Task: estimate the HSE06 hybrid DFT result for NaGaH4 [Cmcm].
Answer: computed lowest direct bandgap 6.22 eV

Q: What does HSE06 hybrid DFT give for Cs$_2$PoSeS [C2/m]?
A: The computed lowest direct bandgap is 1.23 eV and the computed SOC-corrected band gap is 1.53 eV.

Q: What does HSE06 hybrid DFT give for Al$_2$O$_2$Te [Cmc2$_1$]?
A: The computed lowest direct bandgap is 1.62 eV.

Q: What does HSE06 hybrid DFT give for ZnGeS2 [Pnma, no. 62]?
A: The computed lowest direct bandgap is 2.40 eV.

Task: estimate the HSE06 hybrid DFT result for Ba3Ge2O4Te3 [R3m].
Answer: computed lowest direct bandgap 2.38 eV
Experiment gives it a band gap of 2.08 eV (trigonal).

Q: What does HSE06 hybrid DFT give for stishovite (SiO2) [P42/mnm]?
A: The computed lowest direct bandgap is 7.77 eV and the ρ$_{calc}$ is 4.29 g/cm³.
When it is measured, the optical gap is 8.75 eV (single crystal, 290 K, optical absorption threshold) and the density is 4.28 g/cm³ (stishovite, 298 K, crystallographic).

Task: estimate the HSE06 hybrid DFT result for NaAl(TeO$_3$)F$_2$ [P2$_1$/c].
Answer: computed lowest direct bandgap 5.05 eV

Q: What does HSE06 hybrid DFT give for germanium selenide (GeSe) [Cmc2$_1$]?
A: The computed lowest direct bandgap is 1.35 eV.
When GeSe (Pnma) is measured, the smallest direct gap is 1.15 eV (single crystal, room-temperature absorption).

Task: estimate the HSE06 hybrid DFT result for K2BiCuCl6 [R3].
Answer: computed lowest direct bandgap 3.71 eV

Task: estimate the HSE06 hybrid DFT result for BaAl$_4$O$_7$ [P-31c].
Answer: computed lowest direct bandgap 6.51 eV

Q: What does HSE06 hybrid DFT give for anti-PbCl2-type rubidium sulfide?
A: The computed lowest direct bandgap is 3.12 eV.

Q: What does HSE06 hybrid DFT give for BaIn$_2$Te$_4$ [Ama2]?
A: The computed lowest direct bandgap is 2.23 eV.

Task: estimate the HSE06 hybrid DFT result for tungsten trioxide (WO$_3$) [I4mm].
Answer: computed lowest direct bandgap 3.04 eV
In the lab, WO3 (P21/c) shows a smallest direct gap of 3.5 eV (direct optical gap, photoelectrochemical).

Task: estimate the HSE06 hybrid DFT result for Zn2P2Se6 [P-1].
Answer: computed lowest direct bandgap 2.68 eV

Task: estimate the HSE06 hybrid DFT result for calcium bromide (CaBr$_2$) [P-3m1].
Answer: computed lowest direct bandgap 5.84 eV

Q: What does HSE06 hybrid DFT give for Ba$_2$MgMoN$_4$ [P3$_1$21]?
A: The computed lowest direct bandgap is 3.36 eV.